Crystal & Symmetry & Case & Functional & Remark & Result & measured \\
\hline
Y3NiGa3Si2 & P-62m & - & DFT-r2SCAN & - & ρ(300 K) 45.1 uOhm cm & - \\
trigonal LiSnSb & P3m1 & - & rev-vdW-DF2 & - & lowest optical-branch frequency at the BZ center (negative for an imaginary mode) 137.0 cm^-1 & - \\
tetragonal LaLuCu$_2$O$_2$S$_2$ & P4mm & - & DFT-PBEsol & - & c$_{13}$ 68.11 GPa; c$_{33}$ 125.1 GPa; c$_{44}$ 14.30 GPa; Poisson's ratio from the Hill-averaged bulk and shear moduli 0.356; polycrystalline longitudinal sound velocity 4.377 km/s; transverse sound velocity v$_t$ of the polycrystalline aggregate 2.068 km/s & - \\
KLaSe2 & P-3m1 & - & WC & - & mean atomic volume 32.0 Å3/atom & - \\
cubic Ag$_3$NbS$_4$ & P-43m & - & rMGGAC & - & average electron effective mass 1.57 m_0 & - \\
cubic KF & Fm-3m & biaxial ε$_∥$ = +0.8%, (111) plane & DFT-PBEsol & - & lowest optical-branch frequency at the BZ center (negative for an imaginary mode) 177.9 cm^-1 & - \\
tetragonal Ga$_2$Se$_2$Te & I4$_1$md & biaxial ε$_∥$ = -4.5%, (110) plane & DFT-PBEsol & - & mean atomic volume 26.7 Å3/atom & unstrained Ga2Se2Te (I41md): volume = 28.26 Å³/atom (diffraction) \\
tetragonal Li$_5$PS & P4/mmm & - & DFT-r2SCAN & - & calculated bandgap energy 1.85 eV & - \\
wurtzite GaP & - & - & DFT-PBEsol & - & polycrystalline longitudinal sound velocity 6.093 km/s; transverse sound velocity v$_t$ of the polycrystalline aggregate 3.552 km/s; Debye temperature from elastic wave velocities 431.7 K & GaP (F-43m): longitudinal speed of sound = 6.32 km/s (298 K), transverse speed of sound = 3.75 km/s; GaP (zincblende, F-43m): Debye temperature = 445 K \\
monoclinic PtPdIn & C2/m & +5.4% [010]/[001] shear strain & PBEsol+DMFT & - & maximum PM-phase persistent d-shell moment 0.016 μB; largest instantaneous d-shell magnetic moment 0.695 μB; mass enhancement factor 1.013 & - \\
cubic HfAuAl & F-43m & - & PET-MAD-S 1.6 (machine-learned potential) & - & ΔH$_f$ -0.51 eV/atom & - \\
Pd2AgSn & P4/mmm & - & DFT-PBEsol & - & ΔH$_f$ -0.33 eV/atom & - \\
rhombohedral Rb$_2$SnTeO$_6$ & R3 & - & r2SCAN+D3(BJ) & doubtful & harmonic mean of the directional hole effective masses 6.320 m_0 & - \\
tetragonal IrPtAl$_2$ & P4/mmm & - & RPA@r2SCAN & - & ΔH$_f$ -0.96 eV/atom & - \\
triclinic AlSeCl$_7$ & P1 & at 8 GPa & rVV10 & - & calculated bandgap energy 2.55 eV & - \\
trigonal CaCoPtO$_6$ & P312 & - & r2SCAN+rVV10 & - & density of states N(E) averaged over approximately E$_F$ ± 0.2 eV 0.406 states/eV per atom; near-E$_F$ spin polarization -93.83 %; maximum atom-resolved spin moment 0.932 μB & - \\
LaCu4In & Cmmm & - & PET-OMAD-S (machine-learned potential) & - & Voigt–Reuss–Hill shear modulus 31.52 GPa; Young's modulus E in the Hill approximation 84.91 GPa; Poisson's ratio from the Hill-averaged bulk and shear moduli 0.347; polycrystalline longitudinal sound velocity 4.029 km/s; transverse sound velocity v$_t$ of the polycrystalline aggregate 1.952 km/s; Debye temperature from elastic wave velocities 254.0 K & - \\
cubic Sc$_3$GaN & Pm-3m & - & DFT-r2SCAN & - & unit cell dimension a 4.369 angstrom; ρ 4.353 g/cm3; average nearest-neighbor distance ⟨d$_{NN}$⟩ 2.365 angstrom; mean nearest-neighbour (NN) distance of gallium for a coordination number of 12 3.089 angstrom & - \\
rhombohedral HfSn$_2$S$_6$ & R-3 & at 1 GPa & r2SCAN+rVV10 & - & mean atomic volume 22.3 Å3/atom & - \\
hexagonal K₂AgCuTe₂ & P6̄m2, no. 187 & - & DFT-r2SCAN & - & lowest optical-branch frequency at the BZ center (negative for an imaginary mode) 33.65 cm^-1; average κ$_L$ at 300 K 0.882 W/m·K; κ$_{ph}$(300 K) perpendicular to the c axis 1.163 W/m·K; phonon thermal conductivity along the c-axis at 300 K 0.320 W/m·K; average lattice thermal conductivity of the isotopically pure crystal at 300 K 0.886 W/m·K & - \\
orthorhombic Eu$_4$AgAs & Cmmm & - & HSE06+D3(BJ) & doubtful & density of states N(E) averaged over approximately E$_F$ ± 0.2 eV 0.468 states/eV per atom & - \\
Ti2MoNi & Cmmm & - & BLYP & - & density of states N(E) averaged over approximately E$_F$ ± 0.4 eV 0.930 states/eV per atom & - \\
trigonal BaVZnF$_6$ & P312 & - & DFT-PBEsol & - & c$_{44}$ 28.15 GPa; maximum atom-resolved spin moment 2.350 μB; Poisson's ratio from the Hill-averaged bulk and shear moduli 0.377; polycrystalline longitudinal sound velocity 4.524 km/s; transverse sound velocity v$_t$ of the polycrystalline aggregate 2.010 km/s; Debye temperature from elastic wave velocities 270.1 K & - \\
tetragonal ZnAgAl$_2$ & P4/mmm & - & DFT-PBEsol & - & calculated bandgap energy 0.00 eV & - \\
orthorhombic NbMnFe & Imma & - & optB88-vdW & - & density of states N(E) averaged over approximately E$_F$ ± 0.2 eV 1.303 states/eV per atom & - \\
tetragonal Cs₂MgSiTe₄ & I4̄2m, no. 121 & - & DD-r2SCANH & - & calculated smallest direct gap 3.070 eV & - \\
monoclinic TaCrIr$_{10}$ & C2/m & - & SevenNet-0 (machine-learned potential) & - & Voigt–Reuss–Hill shear modulus 62.60 GPa; Young's modulus E in the Hill approximation 176.0 GPa; Poisson's ratio from the Hill-averaged bulk and shear moduli 0.406; polycrystalline longitudinal sound velocity 4.402 km/s; transverse sound velocity v$_t$ of the polycrystalline aggregate 1.754 km/s; Debye temperature from elastic wave velocities 241.8 K & - \\
monoclinic Au$_2$HgGeS$_2$Te$_2$ & C2 & - & DFT-r2SCAN & - & transverse sound velocity v$_t$ of the polycrystalline aggregate 0.914 km/s; Debye temperature from elastic wave velocities 99.71 K & - \\
trigonal KTlS & P3m1 & - & DFT-PBEsol & - & Debye temperature from elastic wave velocities 139.6 K & - \\
FeTaF6 & Fm-3m & -1% uniaxial strain along [001] & TM & - & density of states N(E) averaged over approximately E$_F$ ± 0.2 eV 0.354 states/eV per atom; near-E$_F$ spin polarization -100 %; maximum atom-resolved spin moment 3.455 μB & - \\
cubic V$_6$GeAs & Pm-3 & - & PET-OMat-S (machine-learned potential) & - & mean atomic volume 13.4 Å3/atom & - \\
rhombohedral SrZnO$_2$ & R-3m & - & DFT-r2SCAN & - & unit cell dimension a 3.813 angstrom; unit-cell edge length c 17.88 angstrom; ρ 4.095 g/cm3; average nearest-neighbor distance ⟨d$_{NN}$⟩ 1.938 angstrom; shortest bond length from Sr to its first coordination sphere 2.525 angstrom; longest center-to-vertex distance in the Sr coordination polyhedron 2.525 angstrom & - \\